DFT results

monoclinic WSbO5 [P21/c, #14] by r2SCAN+rVV10 → net magnetic moment 0.0 μB/atom
Sr3Mo2O7 [C2/c], bands: r2scan, kelvin: 600 by r2SCAN+DMFT on the frontier bands at 600 K, paramagnetic → gap of the paramagnet by DMFT on the frontier bands 0.0 eV, lasting local moment by DMFT on the frontier bands 1.2 μB
tetragonal CuIn3Sb2Te2 [P-4m2, #115] by r2SCAN+rVV10 → bulk modulus 49 GPa
V4O5 [P41] by HSE06 → mean altermagnetic splitting in HSE06 0.046 eV
hauerite (MnS2) by r2SCAN+rVV10 → largest atomic moment 4.24 μB, magnetisation 0.00 T, lead of parallel spins over the best other order -127 meV per magnetic atom; vs experimental value: ordered moment 5 μB (pyrite, for Mn)
tetragonal Co2Ni4B [P4/nbm, #125] by r2SCAN → density 8.79 g/cm³, energy above competing phases 38 meV/atom, cohesive energy 5.00 eV/atom, states at Fermi level 0.60 per eV per atom
monoclinic YCr2ZrO6 [P21, #4] by r2SCAN → largest atomic moment 2.40 μB, magnetisation 0.00 T, lead of parallel spins over the best other order -33 meV per magnetic atom
monoclinic Bi2PdHfO6 [P21/c, #14] by r2SCAN+rVV10 → formation energy -1.9 eV/atom
orthorhombic Ag2GeS3 [Cmc21, #36] by r2SCAN → calculated band gap 0.9 eV; vs experimental value: band gap 1.98 eV (optical absorption edge)
hexagonal LiBeP [P63/mmc, #194], (0001)-oriented surface by r2SCAN (remark: may be polar) → surface energy 1.2 J/m2
trigonal PtAgC [P3, #143] by r2SCAN → net magnetic moment 0.0 μB/atom
tetragonal Na8TiO6 [I-4, #82], (112)-oriented surface by r2SCAN (remark: perhaps lowered by a distortion) → surface energy 0.5 J/m2
monoclinic FeZrF7 [C2/c, #15] by r2SCAN+U+rVV10 → calculated least direct gap 4.13 eV
triclinic BaNi2TiO6 [P1, #1] by r2SCAN+U → volume 12 Å³/atom
rhombohedral Y3Fe7Os2 [R-3m, #166] by r2SCAN → calculated band gap 0.0 eV
triclinic Cu5Ti6Ta6O29(OH) [P1, #1] by r2SCAN → formation energy -2.7 eV/atom
Zr2MoO7 [C2/c] by r2SCAN+rVV10 → net magnetic moment 0.0 μB/atom
orthorhombic LaNiMn2N3 [Cmcm, #63] by PET-OMat, harmonic, on a structure that the potential relaxed and DFT didn't → lowest optical phonon at Γ (negative if imaginary) by a learned potential 26 cm⁻¹, highest phonon at Γ without the LO shift by a learned potential 704 cm⁻¹, lowest phonon among the waves that double the cell (negative if imaginary) by a learned potential -128 cm⁻¹, most imaginary phonon (negative, or 0 if there is none) by a learned potential -128 cm⁻¹, top of the phonon spectrum by a learned potential 704 cm⁻¹
tetragonal CuFe2O4 [P4122, #91] by r2SCAN+U → largest atomic moment 3.90 μB, magnetisation 0.16 T, lead of parallel spins over the best other order -186 meV per magnetic atom; vs experimental value: CuFe2O4 (I41/amd): saturation magnetisation 0.17 T (298 K, slow-cooled)
hexagonal ZrCoNi2P [P-6m2, #187] by a learned potential, on a structure that the potential relaxed and DFT didn't → volume by a learned potential, on a structure that it relaxed and DFT didn't 13.39 Å³ per atom, formation energy by a learned potential, on a structure that it relaxed and DFT didn't -0.503 eV per atom, energy above rivals by a learned potential, on a structure that it relaxed and DFT didn't 268 meV per atom
tetragonal CoMoF5 [I-4, #82] by r2SCAN+U → shear modulus 16 GPa, Young's modulus 42 GPa
orthorhombic CrO3 [Ama2, #40] by r2SCAN+U+rVV10 → volume 14 Å³/atom; vs experimental value: volume 14.71 Å³/atom (diffraction)
tetragonal MgCd2TeSe2 [I-4m2, #119], (116)-oriented surface by r2SCAN+rVV10 → ionization energy 5.9 eV
rhombohedral FeMo3O6 [R3, #146] by r2SCAN+U → formation energy -1.9 eV/atom